First-principles data

| Compound | Space group | Case | Functional | Remark | Result | measured |
|---|---|---|---|---|---|---|
| MgAl2S4 | P4122 | - | DFT-HSE06 | - | computed band-gap energy 3.4 eV | MgAl2S4 (Pnma): band gap = 4.14 eV (single crystal, 300 K, optical energy gap) |
| PaO(OH)3·2H2O | C2 | no spin | r2SCAN+rVV10 | - | formation energy from the elements -1.7 eV/atom | - |
| BaCaSiO4 | P212121 | - | DFT-r2SCAN | - | bulk modulus K 79 GPa | - |
| YZr2VO8 | I-42m | - | DFT-r2SCAN | - | mean atomic volume 12 Å^3/atom | - |
| Na2Pt8P | Amm2 | - | DFT-r2SCAN | - | shear modulus G 51 GPa; Young's modulus of elasticity 139 GPa | - |
| RaAl4 | I4/mmm | - | DFT-r2SCAN | - | energy cost of the most favourable interchange of two atoms of different species 4.19 eV | - |
| PdSiSe3 | C2/m | - | r2SCAN+rVV10 | - | mean atomic volume 24 Å^3/atom | - |
| (010) TaMoBC surface | Cmcm | - | DFT-r2SCAN | on (010), with the saddle 0.34 eV below the gas | ΔE‡_diss from H2O(g) (r²SCAN) 0.00 eV | - |
| V19S36 | P1 | - | DFT-r2SCAN | - | formation energy from the elements -1.1 eV/atom | - |
| barium aluminum niobate (Ba2AlNbO6) | Pmc21 | - | DFT-r2SCAN | - | density ρ 5.20 g/cc; formation energy ΔE_cp relative to the most competing phases 168 meV per atom; cohesive energy per atom 6.18 eV/atom | - |
| Er2RhSi3 | Fddd | (113) surface | DFT-r2SCAN | - | vacuum work function 3.6 eV | - |
| CaNiO3 | Pnma | - | r2SCAN+U | - | total magnetic moment per atom 0.0 Bohr magnetons per atom | - |